formula & symmetry & case & method & remark & result & expt. \\
\hline
CoNiCu10 & C2/m & - & GGA-PBEsol & - & E_f 0.1 eV/atom & - \\
Ta2K3SbO9 & P-3m1, #164 & - & r²SCAN & - & atomic volume 13 Å^3/atom & - \\
zinc copper oxide ZnCu3O4 & Pm-3m, #221 & - & HSE06+D3(BJ) & doubtful: the cell and its end members may not have kept one structure & E_mix (ref. ZnO and CuO, both Fm-3m) -2.569 meV/atom & - \\
B3P2Sb & Imm2, #44 & at a pressure of 2 GPa & GLLB-SC & - & calculated bandgap 0.9 eV & - \\
intermetallic Hf3Ru2Ir & P4/mmm, #123 & - & SevenNet-l3i5 (machine-learned potential) & - & lowest zone-centre optic mode frequency (negative when imaginary) 34.73 cm^-1 & - \\
magnesium rhodium boride MgRh3B & Amm2, #38 & - & MACE-MPA-0 (machine-learned potential) & - & bulk modulus 172 GPa & - \\
B4P2AsSb & P-4m2, #115 & [001] axis strained uniaxially by -3% & GFN1-xTB (tight binding) & - & strain energy per atom 8.343 meV/atom; stress along the uniaxial loading direction (positive for tension) -6.584 GPa & - \\
Pt2Ge3SeTe4 & Imm2, #44 & - & PET-OMat-S (machine-learned potential) & - & atomic volume 24 Å^3/atom & - \\
ordered Mo1.5W0.5IrNi & Fmm2, #42 & - & GGA-PBEsol & - & longitudinal wave speed cL in a polycrystal 5.816 km/s; transverse wave speed cT in a polycrystalline solid 3.125 km/s; elastic Debye temperature θD 433.5 K & - \\
MgGa2Se4 & P-42m & - & HSE & - & lowest zone-centre optic mode frequency (negative when imaginary) 82.02 cm^-1 & - \\
ordered AlAs0.25Sb0.75 & P-4m2, #115 & [100] axis strained uniaxially by +2% & PET-MAD-S 1.6 (machine-learned potential) & - & strain energy per atom 2.669 meV/atom; stress along the uniaxial loading direction (positive for tension) 1.554 GPa & - \\
NbRuCu2 & P4/mmm & - & GGA-PBEsol & without LO-TO splitting & ω_max(Γ) 245 cm^-1 & - \\
intermetallic CrFeCoSn & F-43m, #216 & - & HISS & - & calculated bandgap 0.0 eV & - \\
ordered Mg0.5Zn0.5SiP2 & I-4, #82 & - & r2SCAN+D3(BJ) & - & atomic volume 20 Å^3/atom & - \\
3C-aluminum nitride & - & [001] axis strained uniaxially by +3% & PBEsol+D3(BJ) & - & atomic volume 10 Å^3/atom & unstrained AlN (P63mc): volume = 10.43 Å³/atom (diffraction) \\
L12 TiCo3 & Pm-3m & - & GGA-PBEsol & doubtful: the run may have ended in a false, metastable or unconverged electronic or spin state; without LO-TO splitting & ω_max(Γ) 297 cm^-1 & - \\